Computed values

According to optPBE-vdW, Al2GaYN4 [Pmm2] (+3.6% [010] uniaxial strain) has an atomic volume of 13 Å^3/atom.
According to WC, InNiY [P-62m] has an atomic volume of 19 Å^3/atom.
In the lab, H4NBr (P4/nmm) shows a volume of 11.70 Å³/atom (diffraction). At the rVV10 level, gamma-H4NBr [P4/nmm] shows an atomic volume of 11 Å^3/atom.
At the SevenNet-l3i5 (machine-learned potential) level, Co2SrAs2 [I4/mmm] shows an atomic volume of 18 Å^3/atom.